Simulation summary

r2SCAN+rVV10 run on sodium tantalum oxide (space group R3̄c) finished: effective hole mass mh* along the direction of largest mass = 3.918 m_0, vertical energy spacing from the valence band edge to the next band below = 0.11 eV, n-type Nv*K* = 12.5
r²SCAN run on ruthenium diphosphide (space group Fm3̄m) finished: E_f = -0.20 eV/atom
r²SCAN run on KAlF4 (space group Cm), no spin finished: atomic volume = 13.8 Å3/atom; vs experiment: KAlF4 (P4/mbm): volume = 13.06 Å³/atom (diffraction)
r²SCAN run on Be₄B₂C (space group P3̄m1) finished: E_f = -0.01 eV/atom
r²SCAN run on thallium beryllium sulfide (Tl₂Be₅S₆) (space group P4̄m2) finished: crystal density = 4.58 g cm⁻³, signed distance to the hull of all other phases (positive above) = 202 meV/atom, E_coh = 3.98 eV/atom
r2SCAN+rVV10 run on Pd-Au-Bi compound Pd₄AuBi₂ (space group C2/m) finished: crystal density = 13.32 g cm⁻³, signed distance to the hull of all other phases (positive above) = 22 meV/atom, E_coh = 4.04 eV/atom, total DOS at the Fermi energy = 0.45 per eV per atom
r²SCAN run on Rb3KPd2O4 (space group Pmm2) (remark: with a line 90% as strong at 432 cm⁻¹) finished: wavenumber of the most intense infrared absorption band = 446 1/cm
optB86b-vdW run on mercury beryllium fluoride (Hg₃BeF₄) (space group I4̄) finished: crystal density = 7.20 g cm⁻³, signed distance to the hull of all other phases (positive above) = 80 meV/atom
r2SCAN+rVV10 with independent particles and HSE06's gap, where absorption reaches 1 per μm run on thallium chloroplatinate (space group Fm3̄m), gap: HSE06, wavelength: 589, thickness: 500 (remark: by direct transitions alone, 0.87 eV above the indirect gap) finished: photon energy at which the absorption coefficient reaches 1 μm⁻¹ = 3.44 eV
r²SCAN run on platinum vanadium sulfide (Pt₃V₂S₈) (space group Pbam) finished: calculated Eg^dir = 0.63 eV
r²SCAN run on rubidium lutetium fluoride (Rb₅Lu₃F₁₄) (space group P4/mnc) finished: atomic volume = 19.4 Å3/atom
r2SCAN+D4 run on 3R-molybdenum sulfide selenide (space group R3m) finished: atomic volume = 19.3 Å3/atom
r²SCAN run on Sc-Ga-Al compound ScGa₃Al₂ (space group P3̄m1) finished: avg. imaginary dielectric constant from band-to-band transitions (800–2500 nm) = 85.0, volume-normalized absorption cross-section of a small spherical particle in water, averaged over λ = 700–1350 nm = 2.2 μm² per μm³, volume-normalized absorption cross-section of a small spherical particle in water, averaged over λ = 400–700 nm = 7.2 μm² per μm³
r²SCAN run on α-niobyl phosphate finished: atomic volume = 12.1 Å3/atom; vs experiment: volume = 11.97 Å³/atom (diffraction)
r2SCAN+rVV10 run on strontium tin sulfide (Sr₃SnS₄) (space group R3m) finished: me* = 0.46 m_0
a learned potential, at 300 K with vibrations, on a structure that the potential relaxed and DFT didn't run on CaLaON (space group F4̄3m) finished: finite-temperature volume V at 300 K (MLIP, vibrations included) = 16.61 Å3/atom